Q: What does PET-OMat-S (machine-learned potential) give for D03 Fe3Ga (Fm-3m, no. 225) (pressure: 4 GPa)?
A: The volume is 11.2 Å³ per atom.
In experiments on Fe3Ga (Pm-3m) at ambient pressure, the volume is 12.45 Å³/atom (diffraction).